Calculated properties

AM05 gives MnNiAlSn in F-43m a magnetic moment of 0.88 μB/atom.
GGA-PBEsol gives SrFe2ZrO6 in Imm2, #44 ((001) biaxial strain, ε = -0.5%) a magnetic moment of 0.59 μB/atom.
GGA-PBEsol predicts that ZnNiFe4O8 in R3m, #160 (remark: doubtful: a reported test of magnetic order or of stability may not show what is said of it) has a magnetic moment of 0.43 μB/atom. In experiments on Zn0.5Ni0.5Fe2O4 (alloy, spinel, Fd-3m), the saturation moment per atom is 0.714 μB (low temperature).
GGA-PBE predicts that L12 Fe3Pt in Pm-3m has a magnetic moment of 2.00 μB/atom. In experiments on Fe0.75Pt0.25 (alloy, Fm-3m), the saturation moment per atom is 2.27 μB (experiment).
mBJ gives KMgNiO6I in P312, #149 a magnetic moment of 0.20 μB/atom.
r²SCAN predicts that an ultrathin sheet of H2MnO2 (ε_biax = -1% in plane) has a magnetic moment of 1.00 μB/atom.
r²SCAN predicts that LaGdCuO4 in I4mm has a magnetic moment of 1.00 μB/atom.
GGA-PBE gives LaPdFeGe2 in F222, #22 ((001) biaxial strain, ε = -2.4%) a magnetic moment of 0.00 μB/atom.
GGA-PBEsol gives V2RuFe in P4/mmm, #123 ((100) biaxial strain, ε = +0.8%) a magnetic moment of 0.31 μB/atom.
GGA-PBE predicts that InGaCuO4 in R3m, #160 (-1.5% uniaxial strain parallel to [11-20]) has a magnetic moment of 0.14 μB/atom.
LDA gives FeNiB in Ima2, #46 (uniaxial [010] strain of +2.4%, laterally clamped) a magnetic moment of 0.80 μB/atom.
optB88-vdW gives PdNi in R-3m, #166 a magnetic moment of 0.52 μB/atom.
GGA-PBEsol predicts that LiCr3O8 in Pnnm, #58 (alternating spin-up and spin-down (001) planes) has a magnetic moment of 0.00 μB/atom.
GGA-PBEsol predicts that VMnNi6 in Pmm2, #25 (strained +4.5% in shear between [010] and [100]) has a magnetic moment of 0.44 μB/atom.
optB86b-vdW predicts that V3WO8 in Cmmm, #65 has a magnetic moment of 0.41 μB/atom.
GGA-PBE gives LaFeO3 in Pm-3m, #221 a magnetic moment of 0.54 μB/atom. As measured, LaFeO3 (orthorhombic perovskite, Pnma) has a saturation moment per atom of 0.0088 μB (single crystal, in a saturating field, weak ferromagnetic moment of canted antiferromagnet, bulk).
HSE06 gives sarcopside-type Ni3P2O8 in P2_1/c, #14 a magnetic moment of 0.46 μB/atom.
LDA gives Fe4STe3 in I4mm, #107 a magnetic moment of 0.88 μB/atom.
MS2 gives BaSr2Ru3O9 in Cmmm a magnetic moment of 0.40 μB/atom.
HSEsol predicts that Mn2SeTe in Cm, #8 ((010) biaxial strain, ε = +2%) has a magnetic moment of 0.00 μB/atom.
GGA-PBE predicts that MnZn3 in R-3m, #166 (remark: not the ground state) has a magnetic moment of 0.71 μB/atom.
revPBE predicts that LiCoPO4 in I-4, #82 has a magnetic moment of 0.43 μB/atom. Measurements on LiCoPO4 (olivine, orthorhombic, Pnma) find a saturation moment per atom of 0.5143 μB (along b, pulsed-field magnetization).
TPSS predicts that FeCoPdNi in Pmmm, #47 has a magnetic moment of 1.39 μB/atom. When FeCoPdNi (alloy, Fm-3m) is measured, the saturation moment per atom is 1.453 μB (50 K, isothermal magnetization).
GGA-PBE predicts that CdMn2SnO6 in R3, #146 (constrained to the CoMn2SnO6 lattice) has a magnetic moment of 0.80 μB/atom.
WC gives CoCu2 in P-3m1, #164 a magnetic moment of 0.48 μB/atom.
GGA-PBEsol predicts that Fe2Pt3PdNi2 in Pmm2, #25 has a magnetic moment of 1.14 μB/atom.
HSE06 predicts that CrAl3O6 in R3, #146 has a magnetic moment of 0.30 μB/atom.
HSE06 gives Li2VSe2 in P-4m2 (spins alternating (110) planes) a magnetic moment of 0.00 μB/atom.
GGA-PBEsol predicts that BaNiF4 in Cmc2_1, #36 (uniaxial [100] strain of +1.5%, laterally clamped) has a magnetic moment of 0.33 μB/atom.
GGA-PBEsol gives Na4Mn4PAs3 in P4mm, #99 ((100) biaxial strain, ε = +0.8%) a magnetic moment of 0.00 μB/atom.
HSEsol predicts that Na2IrO3 in C2/m has a magnetic moment of 0.17 μB/atom.
HSE06 predicts that KFeTi2O6 in P4/mmm, #123 has a magnetic moment of 0.50 μB/atom.